Simulation summary

ordered LaTeBr0.5Cl0.5 (space group P21/c), 2/2 superlattice
functional: GGA-PBE
ΔEf: -1.90 eV atom⁻¹

ordered ZnS0.5Te0.25Se0.25 (space group I-42m)
functional: PET-OMAD-S (machine-learned potential)
stiffness matrix element C44: 38.22 GPa
highest Γ-point phonon frequency of the simulation cell: 293.8 cm⁻¹
Poisson's ratio (Voigt–Reuss–Hill average): 0.302
longitudinal wave speed cL in a polycrystal: 4.522 km/s
vt (polycrystal): 2.409 km/s
elastic-constant Debye temperature TD: 285.9 K

GaS, 2D sheet, bilayer, one layer rotated by 180°, S directly above S
functional: HSEsol
electron affinity (EA): 3.72 eV

TiSnO4 (space group Cmmm), 3 + 3 superlattice
functional: rigid-ion Morse (force field)
volume per atom: 11.2 A^3/atom

TaS2, 2D sheet, two monolayers in the same orientation, sulfur above tantalum
functional: PBE+D3(BJ)
electron work function: 5.94 eV

SnSiCS, sheet
functional: HSE03
theoretical energy band gap: 1.09 eV

ordered In0.5Ga0.5S, 2D sheet, bilayer, parallel stacking, S above a hollow site
functional: PBE+D3(BJ)
remark: doubtful
ionisation energy: 6.33 eV

ordered In0.25Ga0.25Al0.5N (space group I-4), 3/3 superlattice
functional: GGA-PBE
crystal density: 5.048 g/cm3
average nearest-neighbor distance: 1.950 Å
unit cell dimension a: 4.606 Å
cell parameter along the c axis: 27.40 Å
mean nearest-neighbour (NN) distance of gallium for a coordination number of 4: 2.000 Å
mean nearest-neighbour (NN) distance of indium for a coordination number of 4: 2.151 Å

AlAs
functional: GGA-PBEsol
VRH shear modulus G: 39.38 GPa
VRH Young's modulus: 99.99 GPa
stiffness matrix element C11: 107.8 GPa
stiffness matrix element C12: 54.57 GPa
stiffness matrix element C44: 51.23 GPa
Poisson's ratio (Voigt–Reuss–Hill average): 0.270
measured: shear modulus = 44 GPa, Young's modulus = 116 GPa, C11 = 120.5 GPa (cubic, 298 K), C12 = 57.2 GPa (zinc blende, 300 K), C44 = 57 GPa (zincblende, 298 K), Poisson's ratio = 0.26 (zincblende)

rutile HfO2 (space group P42/mnm)
functional: GGA-PBEsol
volume per atom: 12.5 A^3/atom
measured: HfO2 (P21/c): volume = 11.53 Å³/atom (diffraction)

TiVNbHfSi8 (space group Cm), 1/1 superlattice
functional: GGA-PBE
mean density of states in a window of roughly ±0.4 eV centred on EF: 0.453 states/eV per atom

GeSiCSn (space group P3m1)
functional: GGA-PBEsol
unit cell dimension a: 3.705 Å
cell parameter along the c axis: 6.173 Å
crystal density: 5.237 g/cm3
average nearest-neighbor distance: 2.100 Å
mean shortest distance from Si to any other atom: 1.906 Å